Simulation summary

We ran GGA-PBEsol on monoclinic NiAg<sub>2</sub>Cu<sub>2</sub>Al<sub>5</sub> [Cm] and found that its volume is 14.8 Å³/atom. We ran r²SCAN on tetragonal Li<sub>3</sub>MgGa<sub>4</sub> [P-4m2] and found that its density is 4.165 g/cm³, its mean distance to the nearest neighbour is 2.745 Å, its lattice constant a is 4.648 Å, its lattice constant c is 5.980 Å and its mean distance from the Ga site to its 10 nearest neighbours is 2.809 Å. We ran MACE-MPA-0 (machine-learned potential) on tetragonal LaW<sub>2</sub>Si<sub>2</sub>C [P4/mmm] and found that its bulk modulus is 186 GPa. When tetragonal LaRhAuGa<sub>2</sub> [P4/nmm] is calculated with HSEsol, the volume is 19.4 Å³/atom. When cubic MgSnF<sub>6</sub> [Fm-3m] (constrained to the MgTiF<sub>6</sub> lattice) is calculated with r²SCAN (remark: doubtful), the mean distance to the nearest neighbour is 1.903 Å. We ran HSE on tetragonal Ag<sub>5</sub>Cu<sub>2</sub> [I4/mmm] and found that its density of states within about 0.2 eV of the Fermi level is 0.242 states/eV per atom. We ran SevenNet-l3i5 (machine-learned potential) on CaTaNO2 [P4mm, no. 99] (remark: without LO-TO splitting) and found that its top optical phonon is 760 cm-1. When orthorhombic Ca<sub>2</sub>CoPdZn [Imm2] (constrained to the Ca<sub>2</sub>IrPdZn lattice) is calculated with optPBE-vdW, the density of states within about 0.2 eV of the Fermi level is 0.600 states/eV per atom and the largest spin moment on one atom is 0.114 μB. When trigonal RuS<sub>2</sub> [P-3m1] is calculated with r²SCAN+D3(BJ), the computed band gap is 0.00 eV. When RuS2 (pyrite, Pa-3) is measured, the band gap is 1.25 eV (n-type). When monoclinic Y<sub>3</sub>Sc<sub>2</sub>SiTe<sub>5</sub> [C2/m] (-1.6% biaxial strain parallel to (010)) is calculated with PET-OMat-S (machine-learned potential), the energy relative to the unstrained cell is 6.314 meV/atom and the mean in-plane stress, positive in tension is -2.218 GPa. We ran MACE-MPA-0 (machine-learned potential) on BaPtGe2 [R-3m] and found that its lowest optical phonon at the zone centre (negative if imaginary) is 74.77 cm⁻¹. We ran GGA-PBEsol on CeAuGe [P63mc] and found that its volume is 21.8 Å³/atom. When CeAuGe (P63mc) is measured, the volume is 22.79 Å³/atom (diffraction).